[DFT (r2SCAN)] Ba₂FeO₈W (I-4): bulk modulus K = 66 GPa
[r2SCAN+rVV10] Al₂HgSe₃Te (P1): bulk modulus K = 39 GPa
[DFT (r2SCAN)] N₁₃Ta₈ (Pm): bulk modulus K = 251 GPa
[r2SCAN+rVV10] FeMg₂O₁₄P₄Ru (P-1): bulk modulus K = 127 GPa
[r2SCAN+rVV10] BiNaS₂ (C2/c): bulk modulus K = 32 GPa
[r2SCAN+U] Co₃O₈V₂ (Cmce): bulk modulus K = 132 GPa; vs lab value: bulk modulus 122 GPa (powder, high-pressure X-ray diffraction to 9.3 GPa)
[DFT (r2SCAN)] K5NaIn2NHS5 (P1): bulk modulus K = 21 GPa
[DFT (r2SCAN)] AuIr₁₈Ni₈ (Immm): bulk modulus K = 324 GPa
[DFT (r2SCAN)] Zr2MnGe2 (P4/mbm): bulk modulus K = 122 GPa
[DFT (r2SCAN)] Cs₂GaInSe₄ (C2): bulk modulus K = 13 GPa
[r2SCAN+rVV10] Sr3LaSbTe2Se (R3m): bulk modulus K = 42 GPa
[r2SCAN+U] Fe₂Mg₇O₉ (Fm-3m): bulk modulus K = 170 GPa
[DFT (r2SCAN)] GaGe₅Ta₃ (C2): bulk modulus K = 165 GPa
[r2SCAN+rVV10] AlLiTe₂ (R3): bulk modulus K = 15 GPa
[DFT (r2SCAN)] AgCuPt₂Rb₂ (Pmmn): bulk modulus K = 41 GPa
[DFT (r2SCAN)] Ga₅Ru₄Ti (P-3m1): bulk modulus K = 167 GPa
[DFT (r2SCAN)] F₄LiY (Ia-3d): bulk modulus K = 71 GPa; vs lab value: F4LiY (I41/a): bulk modulus 80 GPa (equation-of-state fit to experimental data)
[DFT (r2SCAN)] O₃RuSr (P321): bulk modulus K = 98 GPa; vs lab value: O3RuSr (Pnma): bulk modulus 171.7 GPa (polycrystal, 97% dense, ultrasonic pulse-echo)
[r2SCAN+rVV10] Ca₃Cd₂O₅ (C2/m): bulk modulus K = 132 GPa
[r2SCAN+rVV10] CaO₂Pd (P4/mmm): bulk modulus K = 138 GPa
[DFT (r2SCAN)] CaGaGeO₆Y (Pm): bulk modulus K = 196 GPa
[DFT (r2SCAN)] Cu₂LaO₇Sr₂ (I4/mmm): bulk modulus K = 146 GPa
[r2SCAN+rVV10] Cd₆Sb₂Te₄Zn (P2₁/c): bulk modulus K = 42 GPa
[DFT (r2SCAN)] Ga₂O₃ (Pbcn): bulk modulus K = 235 GPa; vs lab value: Ga2O3 (C2/m): bulk modulus 182.6 GPa (single crystal, resonant ultrasound spectroscopy)